DFT results

PdF2-type CoF2, up-up-down-down spin configuration | r2SCAN-L | net magnetization 0.00 Bohr magnetons per atom
h-Fe3O4 (space group Cmcm, no. 63), under an applied pressure of 15 GPa | optPBE-vdW (remark: not the ground state) | net magnetization 1.32 Bohr magnetons per atom; vs experiment: Fe3O4 (Fd-3m) at ambient pressure: saturation moment per atom = 0.586 μB (approximate)
VPt3 (space group P63/mmc) | PBEsol+SOC | net magnetization 0.06 Bohr magnetons per atom; vs experiment: VPt3 (Pm-3m): saturation moment per atom = 0.025 μB (4.2 K, high-field magnetization to 150 kOe)
MgMoF6 (space group P6_3/mmc, no. 194) | TM | net magnetization 0.24 Bohr magnetons per atom
FePd3 (space group Pmmn, no. 59), AFM ↑↓↑↓ | LDA | net magnetization 0.00 Bohr magnetons per atom; vs experiment: FePd3 (Pm-3m): saturation moment per atom = 1.09 μB (experimental moment per formula unit)
HfTi2Cr2N5 (space group R-3m, no. 166) | PBEsol (remark: not the ground state) | net magnetization 0.38 Bohr magnetons per atom
Sc2NiAlO6 (space group R3, no. 146) | r²SCAN | net magnetization 0.10 Bohr magnetons per atom
CoPt2Fe (space group P4/mmm, no. 123) | WC | net magnetization 1.37 Bohr magnetons per atom
Mo3Pt12Al (space group P4/mmm, no. 123), constrained to the Cr3Pt12Al lattice | optB88-vdW | net magnetization 0.24 Bohr magnetons per atom
Fe4CoGa5 (space group P4/mmm, no. 123), +2% biaxial strain in (001), no Poisson relaxation | BEEF-vdW | net magnetization 0.26 Bohr magnetons per atom
Co7Al (space group Fm-3m, no. 225) | PBEsol+SOC | net magnetization 1.20 Bohr magnetons per atom
antiperovskite Co4N, [001] axis strained uniaxially by +2% | SCAN | net magnetization 1.33 Bohr magnetons per atom
Cs2FeF6 (space group P-3m1, no. 164), spins antiparallel between neighbouring (10-11) planes | LDA | net magnetization 0.00 Bohr magnetons per atom
MgVBr6 (space group R-3, no. 148), (0001) biaxial strain, ε = -3% | r²SCAN | net magnetization 0.12 Bohr magnetons per atom
TiNbCu4Al2 (space group P4/mmm, no. 123), (001) biaxial strain, ε = +2% | r²SCAN (remark: doubtful) | net magnetization 0.14 Bohr magnetons per atom
ZrWCoSi2 (space group I-4m2, no. 119), (001) biaxial strain, ε = -1.5% | r²SCAN | net magnetization 0.42 Bohr magnetons per atom
Mn2N (space group P-31m), spins parallel | r²SCAN | net magnetization 1.67 Bohr magnetons per atom
NpIr2Si2 (space group P4/nmm) | r²SCAN (remark: not the ground state) | net magnetization 0.73 Bohr magnetons per atom
VAu4 (space group C2/m, no. 12), strained +3.6% in shear between [010] and [100] | PBEsol+SOC | net magnetization 0.00 Bohr magnetons per atom; vs experiment: unstrained VAu4 (Ni4Mo type, I4/m): saturation moment per atom = 0.184 μB
CrInAl2 (space group I4/mmm, no. 139) | BEEF-vdW | net magnetization 0.00 Bohr magnetons per atom
RhNi7 (space group Fm-3m, no. 225) | r2SCAN-L | net magnetization 0.70 Bohr magnetons per atom
CoPt6Fe5 (space group Cmmm, no. 65) | PBEsol | net magnetization 1.54 Bohr magnetons per atom
Mn3Co4Ga (space group P4/mmm, no. 123) | WC | net magnetization 1.50 Bohr magnetons per atom
Ag3CuRu2 (space group Amm2, no. 38), (001) biaxial strain, ε = +0.75% | r²SCAN | net magnetization 0.66 Bohr magnetons per atom